DFT results

B3LYP predicts that LiF (lithium fluoride) has an electronic part of the relative permittivity (ε_el) of 1.96. Experiment gives it an electronic permittivity of 1.92.

LDA gives CaTa4O11 (space group P6322) an electronic part of the relative permittivity (ε_el) of 5.18.

PBE0 predicts that α-BiB3O6 (space group C2) has an electronic part of the relative permittivity (ε_el) of 3.08. In the lab, it shows an electronic permittivity of 2.9 (monoclinic, single crystal, along b, 300 K, polarized IR reflectivity).

HSE06+D3 predicts that columbite cobalt niobate (remark: D3 may have made this false) has an electronic part of the relative permittivity (ε_el) of 4.93.

PBEsol+U predicts that tetragonal Gd2CuO4 (gadolinium cuprate) (space group I4/mmm) (geometry optimized at the r²SCAN-D4 level) (remark: on the structure from r²SCAN+D4) has an electronic part of the relative permittivity (ε_el) of 6.91. Experiment gives Gd2CuO4 (I4/mmm) an electronic permittivity of 5.9 (single crystal, in the basal plane, 300 K, infrared reflectance).

r2SCAN+rVV10 with independent particles and G0W0's gap gives cubic NaI (sodium iodide) (space group Fm-3m) (based on the r²SCAN-rVV10 crystal structure) an electronic part of the relative permittivity (ε_el) of 3.06. In the lab, it shows an electronic permittivity of 3 (rock-salt).

r2SCAN+D3 gives rutile tin dioxide an electronic part of the relative permittivity (ε_el) of 4.09. In experiments on it, the electronic permittivity is 4 (rutile).

PBE+D3 predicts that tetragonal HgIn2Te4 (space group I-42m) has an electronic part of the relative permittivity (ε_el) of 12.5. When it is measured, the electronic permittivity is 8.57 (defect stannite, single crystal, in the basal plane, 300 K, infrared reflectivity).